[an optimally tuned hybrid with spin-orbit coupling] Cs3Nb2AsSe11 (Cc), geometry from r2SCAN plus rVV10 nonlocal correlation: calculated energy band gap = 2.27 eV
[MS2] Ba3Tb2P4S16 (Pbcn): enthalpy of formation = -1.31 eV per atom
[r2SCAN+D4] CrF2 (P2_1/c): volume = 12.9 Å3/atom; vs experiment: volume = 12.96 Å³/atom (diffraction)
[r2SCAN meta-GGA] antifluorite Mg2Pb: enthalpy of formation = -0.16 eV per atom; vs experiment: formation enthalpy = -52.7 kJ/mol (fluorite, 298 K)
[revPBE] MoOCl2 (C2/m) (remark: it relaxed far from the starting structure): enthalpy of formation = -1.25 eV per atom; vs experiment: formation enthalpy = -126 kcal/mol, or -1.37 eV/atom (298 K)
[revPBE+D3] double perovskite Ca2AlTaO6: length of lattice vector a = 5.366 Å, unit-cell parameter b = 5.436 Å, c-axis length = 9.313 Å, β = 125.05 degrees
[B3LYP] B20 PtAl (P213): length of lattice vector a = 4.930 Å; vs experiment: a = 4.863 Å (FeSi type, powder XRD with LaB6 standard)
[rev-vdW-DF2] tetragonal Mn2B (I4/mcm) (remark: in its own antiferromagnetic order): net spin moment = 0.00 Bohr magnetons per atom
[r2SCANh] wurtzite-stannite Cu2CdGeS4: calculated min. direct gap = 1.55 eV; vs experiment: band gap = 2.05 eV (orthorhombic wurtzite-like, quoted from earlier experiment)
[BLYP] rhombohedral Cs4PbBr6: length of lattice vector a = 14.495 Å, c-axis length = 17.940 Å; vs experiment: a = 13.695, c = 17.303 Å (single crystal, single-crystal X-ray diffraction)
[r2SCAN meta-GGA] Heusler Pd2HfAl (Fm-3m): enthalpy of formation = -0.83 eV per atom
[G₀W₀@r2SCAN, plus r2SCAN's shift by spin-orbit coupling] Li2ZnGe (F-43m), r²SCAN-relaxed geometry: calculated energy band gap = 0.36 eV
[HSE06 hybrid DFT] SrO2 (I4/mmm): calculated min. direct gap = 4.59 eV
[optB88-vdW] MgAl2O4 spinel: elastic constant C33 = 265 GPa, elastic constant C44 = 145 GPa, elastic constant C66 = 145 GPa; vs experiment: C44 = 154 GPa (spinel, single crystal, 298 K, adiabatic)
[r2SCAN+rVV10] rock-salt TiN (Fm-3m) (remark: the same as without the splitting, since it is a metal in r²SCAN+rVV10): frequency of the highest optical mode at Γ with LO–TO splitting = 531 cm^-1
[HSE06+D3] V2CAs (P6_3/mmc): enthalpy of formation = -0.71 eV per atom
[r2SCAN+D3] Sc2Co (I4/mcm): spin magnetic moment μS on the scandium atom = 0.00 μB, spin magnetic moment μS on the cobalt atom = 0.77 μB
[revPBE+D3] 2H-WSe2 (P63/mmc) (remark: the highest polar mode's): zone-centre transverse optical phonon frequency = 306 cm^-1
[revPBE] Li2In2SiSe6 (Cc): volume = 27.9 Å3/atom; vs experiment: volume = 25.07 Å³/atom (296 K, diffraction)
[optB86b-vdW] Ni3Sn-type Mg0.75Cd0.25: volume = 21.5 Å3/atom
[DFT (PBE)] kesterite Cu2ZnGeS4: length of lattice vector a = 5.363 Å, c-axis length = 10.652 Å; vs experiment: a = 5.342, c = 10.51 Å (X-ray diffraction)
[HSE06+D3] MoPt2-type VPt2 (Immm): enthalpy of formation = -0.72 eV per atom; vs experiment: formation enthalpy = -111.6 kJ/mol, or -0.3856 eV/atom (direct synthesis calorimetry at 1473 K)
[RPBE] rock-salt AgBr (Fm-3m) (remark: of the electrons alone, at long wavelengths): refractive index = 2.32, optical birefringence = 0.000; vs experiment: refractive index = 2.23 (infrared ATR crystal)
[r2SCAN+D3] B27 FeB (remark: in its own antiferromagnetic order): net spin moment = 0.00 Bohr magnetons per atom; vs experiment: saturation moment per atom = 0.56 μB (FeB type, bulk magnetic measurements)